Computed values

crystal, space group, system, theory, remark, result, experiment
Ga1 O4 V1, C2/m, -, PET-MAD-S 1.6 (machine-learned potential), -, V/N 11.4 Å3/atom, -
Al2BP2As, I-4m2, -, DFT (PBEsol), -, formation energy per atom -0.23 eV atom⁻¹, -
Cd2 O4 Sn1, Pbam, -, HSE06 hybrid DFT, -, V/N 12.7 Å3/atom, volume 12.51 Å³/atom (diffraction)
Cu4 S4 Te1 Zn1, I-4, -, HSE06 hybrid DFT, -, calculated E_gap 0.00 eV, -
NiAgIn4, P4/mmm, -, BEEF-vdW, -, lowest zone-centre optic mode frequency (negative when imaginary) 60.03 cm-1, -
Lu1 Sc1 Se2, R-3m, -, HSE06 hybrid DFT, -, calculated E_gap 0.00 eV, -
AuAg4Sn, C2/m, -, DFT-LDA, doubtful: it includes the strain energy of another functional's geometry, formation energy per atom -0.02 eV atom⁻¹, -
Si4 Ta1 V1, Cm, -, MS2, -, "near-Fermi-level density of states (DOS, window half-width ≈ 0.2 eV) 0.554 states/eV per atom", -
Mo1 Nb1 W4, P3m1, -, DFT (PBEsol), -, calculated E_gap 0.00 eV, -
cubic TiS2, Fd-3m, -, GFN1-xTB (tight binding), -, lowest zone-centre optic mode frequency (negative when imaginary) 23.23 cm-1, -
Cu2Zn4AlSi, P-6m2, -, r²SCAN+SOC, -, V/N 14.3 Å3/atom, -
AgLa2Y, P4mm, on the lattice of MgLa2Y, DFT (PBEsol), -, "near-Fermi-level density of states (DOS, window half-width ≈ 0.2 eV) 1.434 states/eV per atom; average band velocity magnitude at EF 2.804 10⁵ m/s; orientationally averaged unscreened plasma frequency 3.862 eV; in-plane Drude plasma frequency 4.086 eV; c-axis Drude plasma frequency 3.372 eV; ρ0λ averaged over transport directions 11.37 10⁻¹⁶ Ω m²", -
Al4PNSb2, P-4m2, -, PET-OMat-S (machine-learned potential), -, formation energy per atom -0.24 eV atom⁻¹, -
F2 H8 N1 P1, F-43m, -, AM05, -, electron effective mass m* 0.77 m_e, -
Si1 Ta1 Zn2, P4/mmm, -, r2SCAN meta-GGA, -, V/N 14.5 Å3/atom, -
Al1 Lu2 Pt2, Immm, -, DFT (PBEsol), -, "near-Fermi-level density of states (DOS, window half-width ≈ 0.2 eV) 0.624 states/eV per atom; shear modulus (VRH average) 47.20 GPa; Young's modulus (Voigt–Reuss–Hill average) 126.5 GPa; Poisson's ratio (Voigt–Reuss–Hill average) 0.340; longitudinal sound velocity vl (polycrystalline) 3.853 km/s; S-wave velocity of the polycrystalline material 1.896 km/s", -
Ba1 N8 O1 Si6, Imm2, -2.4% biaxial strain in the (001) plane, DFT (PBEsol), -, calculated Eg^dir 4.409 eV, -
PdNi2Zn3, P4/mmm, -, r²SCAN+rVV10, -, "near-Fermi-level density of states (DOS, window half-width ≈ 0.4 eV) 0.347 states/eV per atom", -
TaAsP, P4/nmm, -, DFT (PBEsol), -, intrinsic resistivity at 300 K 33.1 micro-ohm cm, -
Al1 Co5 Ta2, C222, -1.2% uniaxial strain along [100], EAM (force field), without LO-TO splitting, highest optical phonon frequency at Γ 342 cm-1, -
LiAg3O2, Amm2, -, r2SCAN meta-GGA, -, calculated E_gap 0.00 eV, -
C4 Nb1 Si2 W1, P3m1, -, DFT (PBEsol), -, K0 222 GPa, -
RuCu2Al, F-43m, -, HSE06 hybrid DFT, without LO-TO splitting, highest optical phonon frequency at Γ 306 cm-1, -
TaPtAl, F-43m, -1.2% uniaxial strain along [110], EAM (force field), -, strain-induced change in total energy -9.474 meV/atom; uniaxial stress σ (positive in tension) 1.236 GPa, -